## rhombohedral calcium stannate (R3̄)
HSE06 results
calculated band-gap energy: 4.8 eV
lab value: band gap 4.4 eV (powder, optical absorption)

## K2AgAlAs2 (Ibam)
HSE06 results
calculated band-gap energy: 1.4 eV

## orthorhombic Cu₂SiTe₂Se (Cmc2₁)
r2SCAN results
calculated band-gap energy: 0.5 eV

## hexagonal thulium borate (P6̄2c)
PBE0 results
remark: 4f levels left out
calculated band-gap energy: 6.6 eV

## triclinic AlNaTe₂ (P1̄)
HSE06 results
calculated band-gap energy: 2.7 eV

## monoclinic Hf₃RbCs₂Ge₃SbO₁₆ (Cm)
r²SCANh results
calculated band-gap energy: 5.2 eV

## orthorhombic Rb₂As₃ (Fddd)
HSE06 results
calculated band-gap energy: 1.3 eV

## trigonal TaDyN₂Se (P3m1)
r2SCAN results
remark: 4f levels left out
calculated band-gap energy: 0.9 eV

## CuScS2 (P3m1)
r²SCANh results
calculated band-gap energy: 1.8 eV
lab value: band gap 1.8 eV (optical absorption)

## orthorhombic ordered GaSb₀.₅As₀.₅ (Pna2₁)
HSE06 results
calculated band-gap energy: 1.1 eV
lab value: GaSb0.5As0.5 (alloy, F-43m): band gap 0.81 eV

## orthorhombic Mg₂AsN₃ (Cmc2₁)
HSE06 results
calculated band-gap energy: 4.1 eV

## tetragonal cadmium germanium nitride (I4̄2d)
HSE06 results
calculated band-gap energy: 2.0 eV